Simulation summary

With DFT-r2SCAN, we obtain for Te at the P position in Ga2NP (P3m1, no. 156) (1-in-9 replacement) a lattice constant a of 3.551 Å, a lattice constant c of 5.892 Å, a mean distance from the doped site to its 4 nearest neighbours of 2.543 Å and a change in volume per atom of 3.113 %.

With DFT-PBE, we obtain for I at the S position (next to 4 Cd) in Hg2Cd3S3Se2 (R3m, no. 160) (1-in-12 replacement) a lattice constant a of 4.328 Å, a lattice constant c of 52.90 Å, a mean distance from the doped site to its 4 nearest neighbours of 3.013 Å and a change in volume per atom of 2.812 %.

Calculations on Sc substituting for Ta (site 3 of 3) in ZrTa5C6 (P-3m1) (20% Sc) with DFT-r2SCAN yield a lattice constant a of 3.197 Å, a lattice constant c of 15.76 Å, a mean distance from the doped site to its 6 nearest neighbours of 2.328 Å and a change in volume per atom of 1.785 %.

Measurements on unstrained GaSe (ε, P-6m2) find a = 3.75, c = 15.9 Å. Calculations on 2H epsilon-gallium selenide (ε_biaxial = -0.75%, strain plane (0001)) with PBE+D3(BJ) yield a lattice constant a of 3.751 Å and a lattice constant c of 15.95 Å.

With DFT-r2SCAN, we obtain for In substituting for Pb (site 2 of 2) in Pb4SnTe5 (R-3m) (8.33% In) a lattice constant a of 4.586 Å, a lattice constant c of 56.16 Å, a mean distance from the doped site to its 6 nearest neighbours of 3.188 Å and a change in volume per atom of -0.932 %.

Calculations on WTeO6 (R-3, no. 148) with DFT-PBEsol yield a lattice constant a of 5.087 Å, a lattice constant c of 13.14 Å, a density of 6.894 g/cm³, a mean distance to the nearest neighbour of 1.902 Å and a shortest distance between two atoms of 1.900 Å.

With DFT-PBE, we obtain for Sn substituting for Ge (site 5 of 6) in Ge6SiC (P3m1) (1 in 24) a lattice constant a of 3.882 Å, a lattice constant c of 12.78 Å, a mean distance from the doped site to its 4 nearest neighbours of 2.540 Å and a change in volume per atom of 1.902 %.

With DFT-r2SCAN, we obtain for Bi at the Sn position (site 2 of 2) in Sn2Au3Ag3 (P-6m2, no. 187) (1-in-6 replacement) a lattice constant a of 6.118 Å, a lattice constant c of 4.766 Å, a mean distance from the doped site to its 12 nearest neighbours of 3.086 Å and a change in volume per atom of 1.657 %.

With DFT-PBE, we obtain for Hf2ZrCN (R3m) a lattice constant a of 3.283 Å and a lattice constant c of 23.58 Å.

Calculations on Te at the Sb position in AlGaSbAs (R3m, no. 160) (1-in-7 replacement) with DFT-r2SCAN yield a lattice constant a of 4.176 Å, a lattice constant c of 20.64 Å, a mean distance from the doped site to its 4 nearest neighbours of 2.708 Å and a change in volume per atom of 0.592 %.

In experiments on TiNI (Pmmn), a = 3.941, b = 3.515, c = 8.955 Å (on the paper's own axes). Calculations on alpha-TiNI (Pmmn) with PBE+D3(BJ) yield a lattice constant a of 3.500 Å, a lattice constant b of 3.947 Å, a lattice constant c of 8.872 Å, a density of 5.115 g/cm³, a mean distance to the nearest neighbour of 2.272 Å and a mean spacing of the layers of 8.872 Å.

Calculations on Br at the I position in TlI (thallium(I) iodide) (Cmcm, no. 63) (1-in-12 replacement) with r2SCAN+rVV10 yield a lattice constant a of 4.576 Å, a lattice constant b of 12.81 Å, a lattice constant c of 5.152 Å, a mean distance from the doped site to its 7 nearest neighbours of 3.477 Å and a change in volume per atom of -1.138 %.

With DFT-PBEsol, we obtain for Au at the Pd position in Al6ZnPd (Pmmm, no. 47) (Au doping level: 16.7%) a lattice constant a of 2.833 Å, a lattice constant b of 5.664 Å, a lattice constant c of 7.719 Å, a mean distance from the doped site to its 12 nearest neighbours of 2.770 Å and a change in volume per atom of 0.464 %.

With DFT-r2SCAN, we obtain for TiNbSr2O6 (P4/mmm, no. 123) a lattice constant a of 5.620 Å and a lattice constant c of 3.989 Å.

With DFT-PBEsol, we obtain for W at the Ta position in TaScC2 (R-3m, no. 166) (1-in-7 replacement) a lattice constant a of 3.163 Å, a lattice constant c of 15.77 Å, a mean distance from the doped site to its 6 nearest neighbours of 2.179 Å and a change in volume per atom of -0.740 %.

With DFT-PBE, we obtain for NbScB2 (Pmn21, no. 31) a lattice constant a of 3.163 Å, a lattice constant b of 6.477 Å, a lattice constant c of 4.775 Å, a density of 5.414 g/cm³, a mean distance to the nearest neighbour of 2.146 Å and a shortest distance between two atoms of 1.850 Å.